Computed values

compound	functional	remark	b-axis lattice constant [Å]	c lattice constant [Å]	measured
α-elemental gallium	GGA-PBEsol	doubtful	7.640	4.520	a = 4.511, b = 7.645, c = 4.517 Å (diffraction, on the paper's own axes)